Calculated properties

formula	symmetry	case	functional	remark	result	observed
Al6Ru5	Immm, orthorhombic	-	PET-OMat-S (machine-learned potential)	-	shear modulus (Hill average) 80.61 GPa; Young's modulus (Hill average) 208.3 GPa; Poisson's ratio (Hill average) 0.292; longitudinal speed of sound in a polycrystal 6.300 km/s; transverse speed of sound in a polycrystal 3.414 km/s; elastic Debye temperature 464.4 K	-
K3BBi2	C2/c	-	PET-MAD-S 1.6 (machine-learned potential)	-	shear modulus (Hill average) 6.59 GPa; Young's modulus (Hill average) 16.94 GPa; Poisson's ratio (Hill average) 0.284; longitudinal speed of sound in a polycrystal 2.372 km/s; transverse speed of sound in a polycrystal 1.302 km/s; elastic Debye temperature 127.6 K	-
Li2MgS6Y3	C2/m, monoclinic	strained +0.75% in shear between [001] and [010]	r²SCAN+SOC	-	density of states within about 0.4 eV of the Fermi level 0.228 states/eV per atom	-
CN4Ta3Zr2	P3m1, trigonal	in the unit cell of Ta3Nb2CN4	rVV10	-	density of states within about 0.2 eV of the Fermi level 0.512 states/eV per atom	-
Ge3Pt2Zr	I4/mmm, tetragonal	-	DFT-r2SCAN	-	volume 17.9 Å³/atom	-
SrMnTeO6	P312	-	DFT-r2SCAN	-	hole mass (harmonic mean over directions) 2.807 m_e; shear modulus (Hill average) 53.67 GPa; Young's modulus (Hill average) 138.5 GPa; elastic constant C11 244.7 GPa; elastic constant C12 105.9 GPa; elastic constant C13 59.19 GPa	-
ZrRuFeSn	P4/nmm	-	RPA@r²SCAN	-	energy relative to the F-43m order -4.124 meV/atom	-
Al3MnSr	Pm-3m, cubic	-	SevenNet-l3i5 (machine-learned potential)	-	shear modulus (Hill average) 23.10 GPa; Young's modulus (Hill average) 62.86 GPa; elastic constant C11 179.9 GPa; elastic constant C12 22.94 GPa; elastic constant C44 6.80 GPa; highest zone-centre vibration of the computed cell 389.3 cm⁻¹	-
InSb4Te7	P-3m1, trigonal	-0.8% (0001) biaxial strain	rev-vdW-DF2	-	density of states within about 0.4 eV of the Fermi level 0.272 states/eV per atom; energy relative to the unstrained cell 0.579 meV/atom; mean in-plane stress, positive in tension -0.461 GPa	-
C2N2S2Se	Pnma, orthorhombic	+3.6% (001) biaxial strain	r²SCAN+D3(BJ)-ATM	-	volume 20.1 Å³/atom	unstrained C2N2S2Se (Pnma): volume 20.39 Å³/atom (diffraction)
HLaS	P-6m2, hexagonal	external pressure of 9 GPa	DFT-HSE06	-	mean electron effective mass 0.32 m_e	-
Bi4CsK2RbSr4	I4mm, tetragonal	-1.6% (001) biaxial strain	DFT-r2SCAN	-	strain normal to the (001) plane 1.415 %	-
CdPb2SnTe4	R3m, rhombohedral	external pressure of 0.5 GPa	DFT-PBEsol	doubtful: the gap is so narrow that the bands may be crossed or inverted	calculated band gap 0.08 eV	-
Ga2STe2	Imm2	-0.75% biaxial strain in the (100) plane	DFT (LDA)	-	hole mass (harmonic mean over directions) 0.325 m_e	-
NNbO2Sr	P4/mmm, tetragonal	-	DFT-HSE06	-	volume 13.0 Å³/atom	-
F11O5Sb7	C2, monoclinic	external pressure of 7.5 GPa	CAM-B3LYP	-	calculated band gap 7.87 eV	-
HfO3	Cmcm, orthorhombic	-	MS0	-	onset of strong absorption (10 per μm) 6.506 eV; reflectance at 589 nm 11.51 %; refractive index at 589 nm 2.027; extinction coefficient at 589 nm 0.000; refractive index at 193 nm 2.647; extinction coefficient at 193 nm 0.131	-
WTa3Se8	P-6m2	-	DFT-HSE06	doubtful: it includes the strain energy of another functional's geometry	formation energy -0.85 eV/atom	-
CsCl-type FeSi	-	[001] axis strained uniaxially by -1%	DFT-HSE06	-	calculated band gap 0.00 eV	unstrained FeSi (B20, P213): band gap 0.05 eV (at low temperature, approximate)
cubic Hf3N4	-	-	DFT-PBEsol	-	mean electron effective mass 0.35 m_e	-
Cu4Pd	P4_2/m, tetragonal	-2.4% (001) biaxial strain	DFT-r2SCAN	-	volume 12.1 Å³/atom	unstrained Cu4Pd (P42/m): volume 12.44 Å³/atom (diffraction)
CrLi2O4Rb	I-42m, tetragonal	ferromagnetic	DFT-r2SCAN	-	largest spin moment on one atom 0.969 μB	-
AgAuSe4SiZn	I-4, tetragonal	-	PET-MAD-S 1.6 (machine-learned potential)	-	lowest optical phonon at the zone centre (negative if imaginary) -38.35 cm⁻¹	-
anti-CdI2-type OTi2	-	[1-100] axis strained uniaxially by -3%	DFT-PBEsol	-	density of states within about 0.2 eV of the Fermi level 0.368 states/eV per atom; mean Fermi velocity 3.695 10⁵ m/s; energy relative to the unstrained cell 9.716 meV/atom; uniaxial stress, positive in tension -8.504 GPa	-